Simulation summary

crystal & space group & lab value & method & remark & result \\
\hline
Hg7 S4 Se3 & R3m & - & Stillinger-Weber (force field) & - & elastic stiffness coefficient c$_{44}$ 19.50 GPa \\
Cu & Fm-3m & C44 75.4 GPa (at room temperature, by averaging published measurements, on single crystals), Poisson's ratio 0.343 (A1 (fcc)), longitudinal speed of sound 4.7 km/s (polycrystal, 293 K), transverse speed of sound 2.31 km/s (298 K, isotropic medium value), Debye temperature 342 K (fcc, 0 K, calorimetric) & DFT-LDA & - & elastic stiffness coefficient c$_{44}$ 102.1 GPa; Poisson's ratio ν$_H$ in the Hill approximation 0.348; longitudinal wave velocity of the polycrystalline aggregate 5.382 km/s; shear sound speed (polycrystalline) 2.597 km/s; Debye temperature from elastic constants 392.5 K \\
Mg1 O2 Pb1 & P4mm & - & SevenNet-0+D3(BJ) (machine-learned potential) & - & elastic stiffness coefficient c$_{44}$ 4.84 GPa; Poisson's ratio ν$_H$ in the Hill approximation 0.281 \\
Co1 Pd1 Ru2 Si8 & P4mm & - & MACE-MPA-0 (machine-learned potential) & - & elastic stiffness coefficient c$_{44}$ 67.29 GPa \\
C1 F2 Sc2 & P$\bar{3}$m1 & - & SevenNet-l3i5 (machine-learned potential) & - & elastic stiffness coefficient c$_{44}$ 25.76 GPa; Poisson's ratio ν$_H$ in the Hill approximation 0.235; longitudinal wave velocity of the polycrystalline aggregate 5.928 km/s; shear sound speed (polycrystalline) 3.487 km/s; Debye temperature from elastic constants 482.4 K \\
In1 N3 Sc1 Y1 & P3m1 & - & PET-OMAD-S (machine-learned potential) & - & elastic stiffness coefficient c$_{44}$ 80.62 GPa; Poisson's ratio ν$_H$ in the Hill approximation 0.265; longitudinal wave velocity of the polycrystalline aggregate 6.946 km/s; shear sound speed (polycrystalline) 3.926 km/s; Debye temperature from elastic constants 558.1 K \\
wurtzite indium monoantimonide & P6$_3$mc & InSb (F-43m): Poisson's ratio 0.298 (isotropic average of measured elastic constants), longitudinal speed of sound 3.59 km/s (293 K), transverse speed of sound 1.91 km/s (293 K); InSb (sphalerite, F-43m): Vickers hardness 2.2 GPa (50 g load); InSb (zincblende, F-43m): Debye temperature 200 K (from elastic constants) & PET-OMAD-S+D3(BJ) (machine-learned potential) & - & elastic stiffness coefficient c$_{44}$ 15.71 GPa; Poisson's ratio ν$_H$ in the Hill approximation 0.312; estimated Vickers hardness (empirical correlation) 2.729 GPa; longitudinal wave velocity of the polycrystalline aggregate 3.352 km/s; shear sound speed (polycrystalline) 1.751 km/s; Debye temperature from elastic constants 181.2 K \\
Au1 In1 P2 & R3m & - & PET-OMAD-S (machine-learned potential) & - & elastic stiffness coefficient c$_{44}$ 6.77 GPa; Poisson's ratio ν$_H$ in the Hill approximation 0.431; longitudinal wave velocity of the polycrystalline aggregate 3.756 km/s; shear sound speed (polycrystalline) 1.310 km/s; Debye temperature from elastic constants 156.4 K \\
TaHfC2 & P-3m1 & - & PET-OMAD-S (machine-learned potential) & - & elastic stiffness coefficient c$_{44}$ 117.2 GPa; Poisson's ratio ν$_H$ in the Hill approximation 0.254; longitudinal wave velocity of the polycrystalline aggregate 5.865 km/s; shear sound speed (polycrystalline) 3.368 km/s; Debye temperature from elastic constants 484.6 K \\
I1 Sb1 Zn2 & P3m1 & - & DFT-LDA & doubtful & elastic stiffness coefficient c$_{44}$ 9.28 GPa; Poisson's ratio ν$_H$ in the Hill approximation 0.341 \\
Hf1 N8 Si5 & R$\bar{3}$m & - & MACE-MPA-0+D3(BJ) (machine-learned potential) & - & elastic stiffness coefficient c$_{44}$ 203.8 GPa; Poisson's ratio ν$_H$ in the Hill approximation 0.196; longitudinal wave velocity of the polycrystalline aggregate 10.11 km/s; shear sound speed (polycrystalline) 6.214 km/s; Debye temperature from elastic constants 977.3 K \\
Ge1 S1 Se1 & P3m1 & - & PBE+D3(BJ) & - & elastic stiffness coefficient c$_{44}$ 10.99 GPa; Poisson's ratio ν$_H$ in the Hill approximation 0.262 \\